First-principles data

At the RPBE level, Co3Be5 (Im-3m) (remark: +0.57 eV on another face) shows a RPBE adsorption energy of H relative to that of OH of 0.26 eV.
According to DFT-r2SCAN, NbPd6In(113) (P4/mmm) has a specific surface energy of 1.7 J/m2.
According to DFT-r2SCAN, the (102) surface of Cd4TeS3 (I-42m) has a specific surface energy of 0.4 J/m2.
At the r2SCAN+rVV10 level, BaCu2SnS4 (P3_121) shows a volume of 23 Å3/atom.
According to DFT-r2SCAN, Cu2HgSnSe3S (Cm) has an enthalpy of formation of -0.3 eV/atom.
As measured, BaO (Fm-3m) has a formation enthalpy of -554 kJ/mol (298 K). At the DFT-HSE06 level, rock-salt BaO (Fm-3m) shows an enthalpy of formation of -2.6 eV/atom.
According to DFT-HSE06, GaAl2As3 (Cc) has a calculated smallest direct gap of 2.35 eV and a calculated fundamental gap including spin–orbit effects of 1.97 eV.
According to DFT-r2SCAN, Li2ZnGeO4 (Pc) has a volume of 11 Å3/atom.
According to DFT-r2SCAN, CrTi7(CO3)16 (P-1) has a modulus of rigidity of 29 GPa and a modulus of elasticity in tension of 70 GPa.
According to DFT-r2SCAN, HfGeTe3(001) (Pnma) has a specific surface energy of 0.0 J/m2.
At the DFT-r2SCAN level, HoZrAl4 (F-43m) shows a volume of 19 Å3/atom.
According to r2SCAN+rVV10, ordered SbTe0.5S2.5(100) (P2_1/m) has an ionization energy of 5.7 eV.
At the DD-r2SCANH with spin-orbit coupling level, Y3IrO6 (R-3) shows a calculated band-gap energy of 4.5 eV.
According to DFT-r2SCAN, Ba5Ga5Pb (P-6m2) has an enthalpy of formation of -0.6 eV/atom.
According to DFT-r2SCAN, a neutral vacancy on the zinc sublattice in ordered Cu2Hg0.6Zn0.4SnS4 (C2) has a change in net magnetic moment per vacancy of 0.00 μB.
At the RPA, on RPBE's structures level, the (100) surface of YNiRh2B (P4/mmm) shows a hydrogen adsorption energy in the random phase approximation of -0.62 eV.
At the DFT-r2SCAN level, LiPrTiO4 (P4/nmm) (remark: 4f moments left out) shows a net magnetization of 0.0 μ_B/atom.
According to DFT-r2SCAN, the (010) surface of NbAu3 (Pmmn) has a specific surface energy of 1.5 J/m2.
At the r2SCAN, against HSE06's band edges level, interstitial P in Cu2HgGeSe2S2 (C2) shows a defect donor level below the conduction band edge of 0.24 eV and a min(ET − EV, EC − ET) for the deepest defect level of 0.24 eV.
At the DFT-r2SCAN level, In8TcAs7S32 (I-4) shows an enthalpy of formation of -0.3 eV/atom.
At the DFT-HSE06 level, a neutral vacancy on the selenium sublattice in ordered ZnSe0.5S0.5 (R3m) shows a change in net magnetic moment per vacancy of 0.00 μB.
At the HSE06 with spin-orbit coupling where it matters, at 300 K level, Cu2InAlS4 (I-4) shows a valence-band DOS effective mass md* from HSE06 of 2.29 m_e.
At the DFT-r2SCAN level, Hf2Ni3Cu4(001) (C2/m) (spin polarization neglected) shows a vacuum work function of 4.8 eV.
At the DFT-r2SCAN level, Sc2Pt3Si5 (Ibam) shows a volumetric mass density of 8.36 g/cm^3, an energy above the convex hull of competing phases of 36 meV atom⁻¹, a cohesion energy of 5.72 eV/atom and a density of states at the Fermi energy of 0.26 per eV per atom.
At the DFT-r2SCAN level, AgV4O10 (Cm) shows an enthalpy of formation of -2.3 eV/atom.
At the DFT-r2SCAN level, Hf4PdC3 (R-3m) shows a volume of 14 Å3/atom.
Experiment gives PdSe (P42/mbc) a volume of 19.50 Å³/atom (153 K, diffraction). At the r2SCAN+rVV10 level, PdSe (P4_2/m) shows a volume of 20 Å3/atom.
According to RPBE, MnCo4Sn6(10-1) (Cm) has a ΔE_H (RPBE) of -0.77 eV, a ΔE_S (RPBE) of -1.866 eV and a difference in energy of adsorption (H minus S) at the GGA-RPBE level of 1.10 eV.
At the DFT-r2SCAN level, LuCuO2(01-12) (R-3m) (remark: on (01−12), next to Cu, Lu and O) shows a final-state energy for H2 dissociation onto adjacent sites (r2SCAN) of 0.52 eV.
At the DFT-r2SCAN level, B2 PdBe shows an enthalpy of formation of -0.6 eV/atom.
According to r2SCAN+rVV10, MnZrI6(11-23) (P-31c) (remark: perhaps lowered by a distortion) has a specific surface energy of 0.2 J/m2.
According to r2SCAN+U, a neutral vacancy on the titanium sublattice in SrBiFeTiO6 (R3) (Ti-rich conditions) has a defect formation energy of 12.6 eV.